Calculated properties

the Bethe-Salpeter equation (on r2SCAN's bands) predicts that Li₅NCl₂ (I4̄m2) has a BSE-calculated electron–hole binding energy of the lowest-lying spin-singlet exciton of 0.775 eV and an energy of the lowest singlet exciton relative to the lowest triplet of 209.8 meV. HSE06 predicts that Cd₂Ti₃O₈ (C2/m) has a theoretical band gap of 4.12 eV. r²SCAN gives LaCuGe₂ (131) (Cmcm) an E_vac − EF of 3.79 eV. the Bethe-Salpeter equation (on r2SCAN's bands) predicts that Rb2CuGaF6 (Fm-3m) has a BSE-calculated electron–hole binding energy of the lowest-lying spin-singlet exciton of 2.068 eV, an energy of the first bright exciton relative to the lowest singlet exciton of 1898 meV and an energy of the lowest singlet exciton relative to the lowest triplet of 406.0 meV. HSE06 gives CuCl (P3₁21) a theoretical Eg^dir of 3.96 eV. In the lab, CuCl (F-43m) shows a band gap of 3.4 eV (4 K). r2SCAN+rVV10 gives TaNbTe₂I₂ (C2/m) a formation energy of -0.54 eV atom⁻¹. r²SCAN gives ScOCl (R3̄m) a cell volume per atom of 16.9 A^3/atom. r2SCAN+U predicts that delafossite AgCoO2 (R-3m) has a formation energy of -0.94 eV atom⁻¹. r2SCAN, of the electrons alone gives 2H-CdI2 (P-3m1) a n_max − n_min of 0.180 and a RI of 2.202. Experimentally, CdI2 (phase not stated) has a size of the birefringence of 0.3 (single crystal, at 400 nm, approximate, uniaxial negative, near absorption threshold) and a refractive index of 2.7 (at 600 nm). r2SCAN, for the best-conducting or the mean polarisation gives Nb₂CAs MAX phase (remark: above a zero of ε1 at 0.74 eV that is too damped to count) a lowest plasmon energy ħω_p (highest-conductivity or averaged polarization) of 21.44 eV. HSE06 gives Cs2BaF4 (I4/mmm) a theoretical Eg^dir of 7.09 eV. r2SCAN+rVV10, for the best-conducting or the mean polarisation gives ThTe (Fm-3m) a lowest plasmon energy ħω_p (highest-conductivity or averaged polarization) of 11.79 eV. PBEsol predicts that PtCu (P6₃/mmc) has an electrical resistivity due to phonon scattering at 300 K along the least resistive direction of 3.23 μΩ·cm, a ρ_max/ρ_min over crystal directions of 2.06, a phonon-limited electrical resistivity at 77 K from the Ziman formula of 0.65 μΩ·cm, a temperature coefficient of the phonon-limited resistivity at 300 K of 0.36 % per K, an electron momentum relaxation time at 300 K (Drude model) of 27.2 fs and a DFT-PBEsol intraband plasma frequency of 6.79 eV. r²SCAN gives BaGaH₄F (R3) a total magnetic moment per atom of 0.00 μB per atom. r²SCAN gives LiCa₂RhH₆ (Fm3̄m) a calculated density of 3.29 g/cm^3, a crystal binding energy relative to isolated atoms of 3.09 eV atom⁻¹ and a total DOS at the Fermi energy of 0.216 per eV per atom. r2SCAN+rVV10 gives TlCdCl₃ (Pnma) a static dielectric constant κ of 12.6.